DFT results

rMGGAC predicts that a neutral Ta-on-Al antisite in TaIrAl (P-62m) (27-atom cell) has a density of states within about 0.4 eV of the Fermi energy of 0.452 states/eV per atom.
MS0 gives a Lu_In center in fluorite-type AuIn2 (1-in-16 replacement) a density of states within about 0.4 eV of the Fermi energy of 0.329 states/eV per atom.
r2SCAN gives a (001) film of Rh4Sr3Zn2 (ca. 8 Å thick, in the ordered crystal's own setting, outermost Rh sites occupied by Pd) (remark: doubtful) a density of states within about 0.2 eV of the Fermi energy of 0.718 states/eV per atom.
PBEsol+DMFT predicts that an AgSrTe3V(001) slab (#11) (9.4 Å thick film) has a long-time d-shell moment in the paramagnet (maximum over sites) of 2.471 Bohr magnetons and a largest instantaneous d-electron local moment of 2.800 Bohr magnetons.
r2SCAN gives Al4NiPt7 (#6) a theoretical density of 14.92 g/cc, an average nearest-neighbor distance of 2.533 Å, an a of 5.346 Å, a unit cell dimension b of 4.042 Å, a c-axis lattice parameter of 7.894 Å and a β angle of the conventional unit cell of 90.30 °.
r2SCAN predicts that CoPt (#2) has an atomic volume of 13.3 A^3/atom. Measurements on CoPt (P4/mmm) find a volume of 13.34 Å³/atom (diffraction).
HSE03 predicts that a H_i⁰ center in Ru2Si4Zr3 (#12) (calculated in a cell of 27 atoms) has a density of states within about 0.4 eV of the Fermi energy of 0.411 states/eV per atom.
PBEsol predicts that Fe2Co5Pd5 (C2/m) has a magnetization M of 1.35 μB per atom.
TASK gives Ga2Mg2S5 (#164) a me* of 0.30 m₀.
PET-MAD-S 1.6 (machine-learned potential) predicts that Mo5Ta (#164) has a formation energy of -0.08 eV per atom.
r2SCAN gives MnNi5Pt2 (#47) a density of states within about 0.4 eV of the Fermi energy of 0.885 states/eV per atom, a spin polarization near EF of -60.05 % and a largest on-site spin moment of 3.849 Bohr magnetons.
r2SCAN+SOC gives a RuV4W(110) slab (#123) (8.4 Å thick film) (remark: doubtful: it includes the strain energy of another functional's geometry) an E_surf of 3.07 J m⁻².
r2SCAN gives a Cu_Au center in Ag2Au (#71) (1-in-9 replacement) an a of 2.865 Å, a unit cell dimension b of 4.158 Å, a c-axis lattice parameter of 8.630 Å, an avg. dopant–NN distance (12 neighbors) of 2.854 Å and a per-atom volume change ΔV/V0 of -1.105 %.
PBEsol predicts that a Te_Cu center (site 2 of 2) in orthorhombic AsCu3S4 (1-in-12 replacement) has a substitution energy E_sub of 2.35 eV.
HSE06 gives Nb substituting for Sn in Ta2SnO6 (C2/c) (1 in 4) (remark: doubtful) a largest on-site spin moment of 1.378 Bohr magnetons.
r2SCAN predicts that Ir12ScV3 (#229) has a theoretical density of 18.31 g/cc, an average nearest-neighbor distance of 2.672 Å, an a of 7.687 Å, an avg. distance from V to its 12 NNs of 2.701 Å and an avg. distance from Sc to its 12 NNs of 2.771 Å.